Crystal	Space group	Case	observed	Theory	Remark	Result
ScPt2Al	P63/mmc	-	-	TM	-	formation energy -1.06 eV/atom
ZrTiVS6	P3m1	-	-	DFT (LDA)	-	magnetic moment 0.11 μB/atom
Ir2Ni4In2BC	I4/mmm	-	-	SOGGA11	-	formation energy -0.13 eV/atom
Y2IrSi	Amm2	-	-	DFT-PBEsol	-	resistivity at 300 K 57.8 μΩ cm
SrGaAlTe4	P4/nbm	on the lattice of BaGaAlTe4	-	DFT-r2SCAN	-	mean distance to the nearest neighbour 2.784 Å; mean distance from the Sr site to its 8 nearest neighbours 3.620 Å
TaNbCuNi	P4mm	-	-	PET-OMat-S (machine-learned potential)	-	volume 14.9 Å³/atom
Ag2ZnSiSSe3	Cm	-0.8% isotropic strain within the (100) plane	-	r²SCAN+D3(BJ)	-	energy relative to the unstrained cell 0.842 meV/atom; mean in-plane stress, positive in tension -0.735 GPa
Cu2HgIn2SeS4	Cm	-	-	PET-OMAD-S (machine-learned potential)	-	transverse speed of sound in a polycrystal 1.900 km/s; elastic Debye temperature 226.4 K
NbAu	P4/nmm	-	-	rev-vdW-DF2	-	lowest optical phonon at the zone centre (negative if imaginary) 45.40 cm⁻¹
PtSi2	Fm-3m	-	-	DFT-HSE06	without LO-TO splitting	highest zone-center phonon 313 cm-1
RbC	P-62m	-	-	WC	-	theoretical band gap 3.35 eV
Ni2HfGe2	I4/mmm	-	-	SCAN	-	formation energy -0.54 eV/atom
La2Ni3Ge	P-6m2	+0.5% isotropic strain within the (0001) plane	-	DFT (LDA)	-	theoretical band gap 0.00 eV
hexabromodisilane	R-3	-	-	GW (G₀W₀@HSE06)	-	theoretical band gap 7.14 eV
Mo2RuNi	Pmmm	-	-	BLYP	-	formation energy 0.00 eV/atom
Pt2B	P63/mmc	+1.5% isotropic strain within the (0001) plane	-	DFT-r2SCAN	-	volume 13.0 Å³/atom
Hf3TaCN3	Immm	-	-	DFT-r2SCAN	-	volume 11.5 Å³/atom
Li2TlAsI6	R-3	-	-	DFT-r2SCAN	doubtful	electron effective mass 0.55 m_e
NiPtAg2O4	P2/m	uniaxial ε_[010] = +3%, ε⊥ = 0	-	PET-OMat-S (machine-learned potential)	without LO-TO splitting	highest zone-center phonon 594 cm-1
Hf3TiN4	Cmmm	-	-	vdW-DF3-opt1	-	theoretical band gap 0.00 eV
BaPt4Cd	F-43m	+2% isotropic strain within the (001) plane	-	DFT-r2SCAN	-	volume 19.9 Å³/atom
VFeCoGe	F-43m	-	VFeCoGe (alloy, Im-3m): saturation moment per atom 0.4481 μB (100 K, magnetization isotherm to 3 T)	DFT (LDA)	-	magnetic moment 0.47 μB/atom
AlVO4	F-43m	-2% biaxial strain in the (001) plane	-	MS2	-	energy relative to the unstrained cell 4.103 meV/atom; mean in-plane stress, positive in tension -1.532 GPa
W2MoGeC4	P3m1	+0.5% isotropic strain within the (11-20) plane	-	PET-OMat-S (machine-learned potential)	-	energy relative to the unstrained cell 0.547 meV/atom; mean in-plane stress, positive in tension 1.450 GPa